At the DFT (r2SCAN) level, AgFeO2 (R-3m) shows a N(E) within ~0.2 eV of E_F of 0.766 states/eV per atom, an average Fermi velocity of 2.006 10⁵ m/s, a near-E_F spin polarization of 18.15 % and a maximum site-projected spin moment of 2.447 μ_B.
According to DFT (LDA), TiSi (Cmmm) has a volume per atom of 14 A^3/atom.
At the DFT-PBE level, Zr4Mo2BN (P-3m1) shows a N(E) within ~0.2 eV of E_F of 0.867 states/eV per atom.
According to rev-vdW-DF2, NaN3 (C2/m) (at 3 GPa) has a reciprocal of the direction-averaged inverse hole effective mass of 2.297 m0.
At the DFT-PBEsol level, ordered Nb0.25Ta0.75O2 (C2/m) shows a ΔE_f of -2.7 eV atom⁻¹.
At the DFT-PBE level, Ge5Si9 (R3m) (+1.5% biaxial strain in the (10-10) plane) (remark: doubtful: the gap is so narrow that the bands may be inverted) shows a conduction-band effective mass of 0.26 m0.
At the DFT-PBE level, Na7CrP4 (Pmn21) shows a magnetization M of 0.1 μ_B/atom.
According to DFT-PBEsol, Cu2InGaTe4 (I-4) (remark: doubtful: the gap is so narrow that the bands may be inverted) has a conduction-band effective mass of 0.03 m0.
According to hybrid DFT (HSE06), BCT-ZnO has a computed E_g^dir of 2.531 eV. Measurements on ZnO (P63mc) find a band gap of 3.2 eV (300 K).
According to DFT-PBE, GeSi4C4Sn (P3m1) has a computed band gap of 0.0 eV.
According to PET-OMat-S+D3(BJ) (machine-learned potential), IrSbSe (Pca21) has a volume per atom of 20 A^3/atom.
According to DFT (r2SCAN), Cu3Au-type VPt3 (on the lattice of FePt3) has a magnetization M of 0.3 μ_B/atom. In experiments on unstrained VPt3 (Cu3Au type, Pm-3m), the saturation moment per atom is 0.0253 μB (atomically ordered).
At the PET-OMat-S (machine-learned potential) level, NaBiS2 (P4/mmm) shows a lowest zone-centre optic mode frequency (negative when imaginary) of -189.9 cm⁻¹.
According to DFT-PBEsol, ordered Ge0.9Si0.1 (R3m) has a lattice parameter a of 3.993 angstrom, a c-axis length of 48.89 angstrom, a calculated density of 5.030 g cm⁻³ and an average nearest-neighbor distance ⟨d_NN⟩ of 2.437 angstrom.
At the DFT-PBEsol level, WRuO4 (Cmmm) (-1.2% biaxial strain in the (001) plane) shows a N(E) within ~0.2 eV of E_F of 0.530 states/eV per atom.
At the rev-vdW-DF2 level, Pb2Bi2Se5 (P-3m1) shows a computed E_g^dir of 0.395 eV.
According to PBE+U, EuCu4P12 (Im-3) has a maximum site-projected spin moment of 6.730 μ_B.
At the DFT-PBEsol level, Co2AgCu (R3m) (-1% biaxial strain in the (0001) plane) shows a lattice parameter a of 2.571 angstrom, a c-axis length of 25.51 angstrom, a calculated density of 9.866 g cm⁻³, an average nearest-neighbor distance ⟨d_NN⟩ of 2.460 angstrom, a shortest Cu–neighbor distance in the first coordination shell of 2.522 angstrom and a longest Cu–neighbour distance in the first coordination sphere of 2.735 angstrom.
According to MACE-MPA-0 (machine-learned potential), Ag (Fm-3m) (at 5 GPa) has a volume per atom of 17 A^3/atom. When Ag (Fm-3m) at ambient pressure is measured, the volume is 16.87 Å³/atom (diffraction).
According to MACE-MPA-0 (machine-learned potential), Sn2GeSiO8 (Cmmm) (-1% biaxial strain in the (010) plane) has a volume per atom of 10 A^3/atom.
At the rev-vdW-DF2 level, TaWTe4 (P-6m2) shows a volume per atom of 26 A^3/atom.
At the DFT-PBEsol level, HfSi2N4 (Cc) (-3.6% uniaxial strain along [100]) shows a computed E_g^dir of 1.971 eV.
At the DFT-PBE level, ordered Hg0.5Mg0.5S (P3m1) (+2% uniaxial strain along [0001]) (remark: doubtful) shows a direction-averaged optical dielectric constant of 6.602 and an isotropically averaged refractive index n(λ → ∞) of 2.569.
According to DFT-PBE, BiAl3O6 (R3) has a computed band gap of 2.7 eV.
At the PBE+D3(BJ) level, PbZnTe2 (P-6m2) (at 1 GPa) shows a volume per atom of 34 A^3/atom.
According to DFT-PBEsol, MgSiN2 (P3m1) (at 12 GPa) has a conduction-band effective mass of 0.31 m0.
At the DFT-PBE level, β-Sn3N4 (started as P63/m) shows a computed band gap of 0.0 eV. When Sn3N4 (Fd-3m) is measured, the band gap is 1.6 eV (powder, soft X-ray absorption and emission spectroscopy).
According to DFT (LDA), TaTiSi2 (Cmmm) (on the lattice of ZrTiSi2) (remark: doubtful) has an average Fermi velocity of 4.125 10⁵ m/s.
At the DFT-PBE level, WMoSe2Te2 (P-6m2) shows a conduction-band effective mass of 0.69 m0.
At the DFT-PBE level, CdPbSSe (P3m1) shows a conduction-band effective mass of 0.23 m0.
At the GW (G0W0@PBE) level, MgCdTe2 (P3m1) (at 8 GPa) shows a computed E_g^dir of 2.821 eV.
According to PET-OMat-S (machine-learned potential), In2AlAs3 (Imm2) has a volume per atom of 27 A^3/atom.